- Ni7Al2Ge2 (P-6m2): PET-OMat-S (machine-learned potential) (remark: without LO-TO splitting) highest zone-center phonon frequency 390 cm-1
- NaCl-type indium(III) arsenide: MS2 (remark: without LO-TO splitting) highest zone-center phonon frequency 114 cm-1; vs measured: InAs (F-43m): highest zone-centre phonon = 214.8 cm⁻¹
- NiAl (nickel monoaluminide) (P2_13): PET-OMAD-S (machine-learned potential) (remark: without LO-TO splitting) highest zone-center phonon frequency 388 cm-1
- ordered Si0.5Sn0.5 (Pmma): WC (remark: without LO-TO splitting) highest zone-center phonon frequency 408 cm-1
- Ti3SiS8 (C2/m): GFN1-xTB (tight binding) (remark: without LO-TO splitting) highest zone-center phonon frequency 454 cm-1
- 2H-SiC (P63mc), -1.5% uniaxial strain along [11-20], other dimensions held: SevenNet-l3i5 (machine-learned potential) (remark: without LO-TO splitting) highest zone-center phonon frequency 797 cm-1; vs measured: unstrained SiC (3C (zinc blende), F-43m): highest zone-centre phonon = 797.5 cm⁻¹ (292 K, FTIR reflectance)
- Sc2MgTl (Fm-3m): GGA-PBEsol (remark: without LO-TO splitting) highest zone-center phonon frequency 251 cm-1
- BiSbTe3 (R3m), biaxial ε_∥ = -1.5%, (0001) plane: CHGNet 0.3.0+D3(BJ) (machine-learned potential) (remark: without LO-TO splitting) highest zone-center phonon frequency 133 cm-1; vs measured: unstrained BiSbTe3 (alloy, R-3m): highest zone-centre phonon = 155.5 cm⁻¹ (Raman)